First-principles data

PtPdTe2Se2 (P3m1) was studied in PET-MAD-S 1.6 (machine-learned potential), where its volume equals 23.3 Å³/atom.
Within DFT-LDA, Sr2CaTi3O9 (Cmmm) (+2% uniaxial strain along [010]) is found to have a volume of 11.5 Å³/atom.
Within DFT (PBE), Sr2PdO3 (Immm) ((001) plane strained biaxially by +2.4%) is found to have a volume of 16.1 Å³/atom. When unstrained Sr2PdO3 (Immm) is measured, the volume is 15.10 Å³/atom (diffraction).
K2PtF6 (P-3m1) was studied in DFT (PBEsol), where its volume equals 14.8 Å³/atom. Measurements on it find a volume of 14.81 Å³/atom (diffraction).
Ge11Sn (Cm) was studied in SevenNet-0 (machine-learned potential), where its volume equals 24.8 Å³/atom.
Within DFT (PBE), WRu (P4/mmm) is found to have a volume of 15.0 Å³/atom.
Within DFT (PBEsol), GeSiCSn (P3m1) is found to have a volume of 18.3 Å³/atom.
In4Ga3As3Sb4 (Cm) (pressure: 4.5 GPa) was studied in DFT (PBEsol), where its volume equals 27.1 Å³/atom.
ScB2N3 (Cm) was studied in DFT-LDA, where its volume equals 9.8 Å³/atom.
LaFe3Sn2 (P6/mmm) was studied in PET-OMat-S (machine-learned potential), where its volume equals 19.2 Å³/atom.
Pb2MoO5 (C2/m) (+1% uniaxial strain along [010]) was studied in PET-OMat-S (machine-learned potential), where its volume equals 18.5 Å³/atom. Experimentally, unstrained Pb2MoO5 (C2/m) has a volume of 16.98 Å³/atom (diffraction).
Within PET-OMAD-S (machine-learned potential), YSc3Al2N6 (P3m1) (P3m1 ordering, 17% unlike pairs) is found to have a volume of 10.7 Å³/atom.
cobalt disilicide (I4/mmm) was studied in PET-OMat-S (machine-learned potential), where its volume equals 12.1 Å³/atom. Experimentally, CoSi2 (Fm-3m) has a volume of 12.87 Å³/atom (diffraction).
Within PET-MAD-S 1.6 (machine-learned potential), oP10-iron tetraboride ((100) plane strained biaxially by -2.4%) is found to have a volume of 6.8 Å³/atom. In experiments on unstrained FeB4 (Pnnm), the volume is 7.28 Å³/atom (diffraction).
Within DFT (PBEsol), YTaReZn (F-43m) is found to have a volume of 17.8 Å³/atom.
Within r2SCAN meta-GGA, Mo3Ge2Si4 (Fmm2) is found to have a volume of 13.9 Å³/atom.
Within AM05, Al3As2Sb (I-4m2) is found to have a volume of 25.0 Å³/atom.
ordered NiSi0.5Ge0.5 (Pmc21) (under uniaxial strain of -2.25% in the [010] direction) was studied in DFT (PBE), where its volume equals 12.9 Å³/atom.
PbCd4Se5 (Imm2) ((010) plane strained biaxially by +0.75%) was studied in DFT (PBE), where its volume equals 32.0 Å³/atom.
Within PW91, RuO2 (P42/mnm) (-0.5% uniaxial strain along [001]) is found to have a volume of 10.6 Å³/atom. Experimentally, unstrained RuO2 (P42/mnm) has a volume of 10.45 Å³/atom (diffraction).
CuPt-type GaAs0.5Sb0.5 (under uniaxial strain of -3% in the [0001] direction) was studied in DFT (PBEsol), where its volume equals 25.4 Å³/atom.
Sr2ZnMoO6 (I4/m) was studied in DFT (PBEsol), where its volume equals 12.3 Å³/atom. In the lab, it shows a volume of 12.46 Å³/atom (diffraction).
silver bismuth tetraiodide (Imma) was studied in PET-OMAD-S+D3(BJ) (machine-learned potential), where its volume equals 33.5 Å³/atom.
NbTeF2 (P4/mmm) was studied in DFT-LDA, where its volume equals 21.1 Å³/atom.
K2Hg2BiSb (P-6m2) was studied in MACE-MPA-0+D3(BJ) (machine-learned potential) (remark: doubtful: it relaxed to a cell whose proportions differ from the given one's by over 8%), where its volume equals 33.0 Å³/atom.
Within r2SCAN meta-GGA, CoAl2 (P-3m1) is found to have a volume of 13.4 Å³/atom.
Within PET-MAD-S 1.6 (machine-learned potential), Hf2TiNbN4 (P2/m) is found to have a volume of 10.9 Å³/atom.
Bi3Se4Br (C2/m) (+0.8% uniaxial strain along [010]) was studied in GFN1-xTB (tight binding), where its volume equals 25.2 Å³/atom.
SnSi4C3Ge2 (P3m1) (pressure: 5 GPa) was studied in PET-MAD-S 1.6 (machine-learned potential), where its volume equals 14.7 Å³/atom.
Within revPBE, Bi2RuAlO6 (P4/mmm) is found to have a volume of 12.1 Å³/atom.
Within DFT (PBEsol), TaRhCo2 (P4/mmm) ((100) plane strained biaxially by +0.75%) is found to have a volume of 12.6 Å³/atom.
Within MACE-MPA-0 (machine-learned potential), stishovite (silicon dioxide) (P42/mnm) (under uniaxial strain of -3.6% in the [110] direction) is found to have a volume of 7.9 Å³/atom. In the lab, unstrained SiO2 (P42/mnm) shows a volume of 7.77 Å³/atom (300 K, diffraction).